Calculated properties

Mg-Ta-Pd compound Mg₃TaPd₄ in P4/mmm
functional: DFT (PBEsol)
mean density of states in a window of roughly ±0.2 eV centred on EF: 0.383 states/eV per atom
shear modulus (VRH average): 58.46 GPa
modulus of elasticity (Hill average): 151.9 GPa
single-crystal elastic constant C11: 213.0 GPa
single-crystal elastic constant C12: 70.80 GPa
single-crystal elastic constant C13: 103.3 GPa

MnPO4 in Pnma, Ti substituting for Mn, 12.5% Ti
functional: DFT (PBEsol)
remark: not the ground state
mean density of states in a window of roughly ±0.4 eV centred on EF: 0.097 states/eV per atom
spin polarization near EF: 99.47 %
net μ_spin per cell: 29 Bohr magnetons
largest atomic spin magnetic moment: 3.526 Bohr magnetons

Ta2W2Ru in I4/mmm, Fe substituting for Ru, 1 in 5
functional: hybrid DFT (HSE06)
mean density of states in a window of roughly ±0.4 eV centred on EF: 0.295 states/eV per atom
spin polarization near EF: 3.84 %
net μ_spin per cell: 1.949 Bohr magnetons
largest atomic spin magnetic moment: 2.632 Bohr magnetons

SmPtSi in I41md
functional: HISS
calculated band gap: 0.0 eV

Sc-Zr-In compound ScZrIn in I4mm
functional: DFT (r2SCAN)
average volume per atom: 23 A^3/atom

cadmium lead tin sulfide (Cd₃Pb₂Sn₃S₈) in Pmm2
functional: PET-OMat-S (machine-learned potential)
formation energy from the elements: -0.5 eV atom⁻¹

calcium hafnium sulfide (CaHf₄S₈) in R-3m, W dopant on a Hf site (site 1 of 2), 1 in 8
functional: OFR2
mean density of states in a window of roughly ±0.4 eV centred on EF: 0.310 states/eV per atom

FeSi-type RuSi in P213
functional: hybrid DFT (HSE06)
calculated maximum bandgap in the neighbourhood of the Fermi energy: 0.780 eV
calculated highest occupied to lowest unoccupied eigenvalue gap: 0.780 eV
experimental value: band gap 0.31 eV (activated resistivity)

Sr-Au-Bi compound SrAuBi₂ in P4/nmm, (100) face, 7.1 Å film
functional: DFT (r2SCAN)
workfunction: 3.4 eV

Pd-Ga compound PdGa₃, (100) surface slab, about 8 Å thick, with Cd for the outermost Ga
functional: DFT (r2SCAN)
calculated band gap: 0.0 eV

HfSeH₂ in R-3m, two-dimensional (2D) nanosheet, 3 layers
functional: rVV10
calculated min. direct gap: 0.974 eV

InAl₃P₂As₂ in Amm2
functional: hybrid DFT (HSE06)
lattice parameter along the a axis: 4.006 angstrom
b-axis lattice constant: 8.041 angstrom
c-axis length: 11.36 angstrom
mass density: 3.700 g/cm3
mean nearest-neighbour distance: 2.428 angstrom
average distance from In to its 4 nearest neighbors: 2.549 angstrom

ordered Ta₀.₈₇₅Nb₀.₁₂₅ in I4/mmm, (100) face, 7.0 Å film
functional: r2SCAN+SOC
remark: doubtful
mean density of states in a window of roughly ±0.2 eV centred on EF: 1.267 states/eV per atom

Ag-In-Bi compound AgInBi in F-43m, (110) face, 7.2 Å film
functional: DFT (r2SCAN)
remark: doubtful
mean density of states in a window of roughly ±0.2 eV centred on EF: 0.495 states/eV per atom

V₃Si₄Ge₂ in C2
functional: DFT (r2SCAN)
average volume per atom: 13 A^3/atom

MgCd₄S₃Te₂ in I-4m2, (100) face, 4.3 Å film
functional: HSE12s
calculated band gap: 2.4 eV

BaAl₂S₄ (barium aluminum sulfide) in Cccm
functional: PET-MAD-S 1.6 (machine-learned potential)
average volume per atom: 26 A^3/atom

Pd-Au-Sn compound PdAu₃Sn₆ in P2₁/c
functional: MACE-MPA-0 (machine-learned potential)
remark: without LO-TO splitting
top zone-centre optical mode: 161 cm⁻¹

D0c Pt₃Al, Mn dopant on an Al site, 1 in 8
functional: DFT (PBEsol)
substitution energy E_sub: 1.9 eV

zirconium tin oxide (ZrSnO₄) in I4₁/a
functional: hybrid DFT (HSE06)
mass density: 6.674 g/cm3
mean nearest-neighbour distance: 1.998 angstrom
lattice parameter along the a axis: 5.073 angstrom
c-axis length: 10.59 angstrom
average distance from Zr to its 4 nearest neighbors: 2.130 angstrom
average distance from Sn to its 4 nearest neighbors: 1.972 angstrom

strontium magnesium bismuth iodide (SrMgBiI) in R-3m, two-dimensional (2D) nanosheet, 2 layers
functional: HISS
ionization energy: 5.5 eV

W-Ru-Al compound W₂RuAl₅ in P4/mmm, Sn dopant on an Al site (next to 8 Al and 4 W), 1 in 20
functional: MS1
mean density of states in a window of roughly ±0.4 eV centred on EF: 0.596 states/eV per atom

tin zinc oxide (Sn₂ZnO₃) in Pmn2₁
functional: rVV10
average volume per atom: 19 A^3/atom

rubidium copper zirconium sulfide (Rb₂Cu₂ZrS₄) in C2/m
functional: DFT (PBEsol)
shear modulus (VRH average): 29.58 GPa
modulus of elasticity (Hill average): 74.19 GPa
Hill-averaged Poisson ratio: 0.254
polycrystalline P-wave velocity: 4.454 km/s
vt (polycrystal): 2.557 km/s
Debye temperature ΘD from the average sound velocity: 305.9 K